B2 FeRh (Pm-3m, #221) | PBEsol | ħω_p (majority spin) 4.7 eV | majority-spin density of states at the Fermi level 0.10 per eV per atom | EPC constant λ (majority spin) 0.078 | electron–phonon transport coupling constant λ_tr for majority-spin carriers 0.069 | minority-spin plasma energy 3.5 eV | minority-spin density of states at the Fermi level 0.92 per eV per atom
YAg2Si2 (I4/mmm) | r2SCAN | plasma frequency 4.4 eV | root-mean-square Fermi velocity 0.86 ×10⁶ m/s | logarithmic moment ω_ln of the Eliashberg function 18 meV | ħω̄_2 24 meV | λ⟨ω²⟩ 120 meV² | phonon energy at 50% of the integrated e-ph coupling strength λ 16 meV
Pt2Te3 (R-3m) | r2SCAN | plasma frequency 3.2 eV | root-mean-square Fermi velocity 0.60 ×10⁶ m/s | logarithmic moment ω_ln of the Eliashberg function 10 meV | ħω̄_2 13 meV | λ⟨ω²⟩ 45 meV² | phonon energy at 50% of the integrated e-ph coupling strength λ 11 meV
Ca2N (R-3m, #166) | r2SCAN | plasma frequency 2.8 eV | root-mean-square Fermi velocity 0.53 ×10⁶ m/s | logarithmic moment ω_ln of the Eliashberg function 28 meV | ħω̄_2 34 meV | λ⟨ω²⟩ 110 meV² | phonon energy at 50% of the integrated e-ph coupling strength λ 30 meV [observed: plasma energy = 2.78 eV (Drude-Lorentz fit to reflectivity)]
Cu2Sb (P4/nmm) | PBEsol+SOC | Drude plasma frequency in the a direction 6.8 eV | plasma energy along the c axis 5.7 eV
cubic Laves phase HfMo2 | PBEsol+SOC | plasma frequency 5.1 eV | root-mean-square Fermi velocity 0.59 ×10⁶ m/s | DOS at E_F summed over both spin channels 0.50 per eV per atom | electron-phonon coupling strength 0.28 | transport e-ph coupling strength (λ_tr) 0.28 | phonon energy at which the cumulative transport electron-phonon coupling reaches half its total 22 meV
VWMo (I4mm, #107) | PBEsol+SOC | plasma frequency 6.8 eV | root-mean-square Fermi velocity 0.79 ×10⁶ m/s | DOS at E_F summed over both spin channels 0.41 per eV per atom | electron-phonon coupling strength 0.18 | transport e-ph coupling strength (λ_tr) 0.18 | phonon energy at which the cumulative transport electron-phonon coupling reaches half its total 27 meV
CaYPt2 (P4/mmm, #123) | r2SCAN | plasma frequency 6.1 eV | root-mean-square Fermi velocity 0.87 ×10⁶ m/s | logarithmic moment ω_ln of the Eliashberg function 9.3 meV | ħω̄_2 13 meV | λ⟨ω²⟩ 35 meV² | phonon energy at 50% of the integrated e-ph coupling strength λ 8.0 meV
Pt7Sb (Fm-3m, #225) | r2SCAN | plasma frequency 3.8 eV | root-mean-square Fermi velocity 0.26 ×10⁶ m/s | DOS at E_F summed over both spin channels 1.31 per eV per atom | electron-phonon coupling strength 0.68 | transport e-ph coupling strength (λ_tr) 0.77 | phonon energy at which the cumulative transport electron-phonon coupling reaches half its total 7.0 meV
HfSiSe (P4/nmm) | r2SCAN | plasma frequency 3.5 eV | root-mean-square Fermi velocity 0.76 ×10⁶ m/s | DOS at E_F summed over both spin channels 0.16 per eV per atom | electron-phonon coupling strength 0.18 | transport e-ph coupling strength (λ_tr) 0.18 | phonon energy at which the cumulative transport electron-phonon coupling reaches half its total 21 meV
Y3MgRh3Zn2 (Amm2, #38) | r2SCAN | plasma frequency 3.6 eV | root-mean-square Fermi velocity 0.47 ×10⁶ m/s | logarithmic moment ω_ln of the Eliashberg function 12 meV | ħω̄_2 14 meV | λ⟨ω²⟩ 72 meV² | phonon energy at 50% of the integrated e-ph coupling strength λ 12 meV
MoSi2-type Ti2Pd | r2SCAN | plasma frequency 4.6 eV | root-mean-square Fermi velocity 0.48 ×10⁶ m/s | DOS at E_F summed over both spin channels 0.57 per eV per atom | electron-phonon coupling strength 0.30 | transport e-ph coupling strength (λ_tr) 0.29 | phonon energy at which the cumulative transport electron-phonon coupling reaches half its total 13 meV